Compound & Symmetry & Case & Method & Remark & Result & measured \\
\hline
SrNiIn & Pnma & - & DFT (PBEsol) & - & volume per atom 22.4 Å^3/atom & - \\
Cu$_2$GaAlO$_4$ & P-3m1, trigonal & +1.6% isotropic strain within the (0001) plane & r2SCAN meta-GGA & - & (0001) out-of-plane strain -0.585 % & - \\
wurtzite MgTe & - & - & DFT-LDA & without LO-TO splitting & top zone-centre optical mode 272 cm⁻¹ & - \\
In$_2$CuO$_4$ & I4/mmm, tetragonal & - & DFT (PBEsol) & - & ρ 7.389 g cm⁻³; nearest-neighbor distance averaged over all atoms 2.060 Å; cell parameter a 3.793 Å; cell parameter along the c axis 11.16 Å; mean distance between the indium site and the 8 closest atoms 2.368 Å & a = 3.957, c = 12.08 Å (diffraction) \\
Nb2CoCu & I4/mmm & -3% uniaxial strain along [110] & r2SCAN meta-GGA & - & cell parameter a 3.768 Å; cell parameter along the c axis 16.01 Å; ρ 9.011 g cm⁻³; nearest-neighbor distance averaged over all atoms 2.551 Å; shortest center-to-vertex distance in the Nb coordination polyhedron 2.495 Å; first-shell Nb bond distance (max.) 3.025 Å & - \\
PbRhF6 & R-3m & - & LDA+U & doubtful: the smearing may have much effect on the result & density of states within about 0.2 eV of the Fermi energy 0.775 states/eV per atom; spin polarisation of the electronic states near the Fermi level -83.24 %; maximum atom-resolved spin moment 0.614 μB & - \\
HfRh6Ga & P4/mmm & - & PET-OMat-S (machine-learned potential) & - & E$_{form}$ -0.50 eV atom⁻¹ & - \\
Mn$_3$CoNi$_4$ & P4/mmm, tetragonal & -1.5% isotropic strain within the (001) plane & MEAM (force field) & - & volume per atom 11.4 Å^3/atom & - \\